Computed values

compound, space group, system, functional, volume [Å³/atom], observed
eta-Hf₃N₂, -, -, DFT (r2SCAN), 13.7, -
cubic Cs₃AlF₆, -, uniaxial strain ε = -0.5% along [110], DFT-PBEsol, 19.6, unstrained Cs3AlF6 (Fm-3m): volume = 20.26 Å³/atom (diffraction)
B12 Be1 C2, R3̄m, -, PET-OMAD-S (machine-learned potential), 7.4, -
As1 Se3 Tl3, R3m, biaxially strained by +1% in the (101̄0) plane, PET-MAD-S 1.6 (machine-learned potential), 30.7, unstrained As1 Se3 Tl3 (R3m): volume = 28.50 Å³/atom (diffraction)
MgZn3O4, P3m1, -2.4% biaxial strain in the (0001) plane, DFT-PBEsol, 11.6, -
Nb2O5, Pmmn, -, PET-OMat-S (machine-learned potential), 14.7, Nb2O5 (C2/c): volume = 11.91 Å³/atom (diffraction)
Ge7 Si1, R3, -, SevenNet-l3i5 (machine-learned potential), 21.4, -
C1 N4 Ti4 V1, Immm, -, MACE-MPA-0 (machine-learned potential), 9.4, -
1T-HfS2, P-3m1, +2% biaxial strain in the (0001) plane, PBE+D3(BJ), 22.2, -
Hg1 S1 Se1 Zn1, P3m1, -, Stillinger-Weber (force field), 23.8, -
In1 Na5 S2 Se2, P2₁, -, PET-OMat-S (machine-learned potential), 25.7, -
Ba1 Pt5, P6/mmm, -, CHGNet 0.3.0 (machine-learned potential), 20.2, -
Ge3 Ni5, C2/c, at 15 GPa, DFT-PBEsol, 11.2, -
Cr1 F6 Rb2, Fm3̄m, biaxially strained by +3% in the (001) plane, MACE-MPA-0 (machine-learned potential), 21.1, unstrained Cr1 F6 Rb2 (Fm-3m): volume = 17.20 Å³/atom (diffraction)
berlinite (AlPO4), P3221, -, SevenNet-0 (machine-learned potential), 13.8, volume = 12.86 Å³/atom (diffraction)
Nb1 O4 Y1, P4̄m2, at 2 GPa, PET-MAD-S 1.6 (machine-learned potential), 11.3, Nb1 O4 Y1 (C2/c) at ambient pressure: volume = 12.36 Å³/atom (diffraction)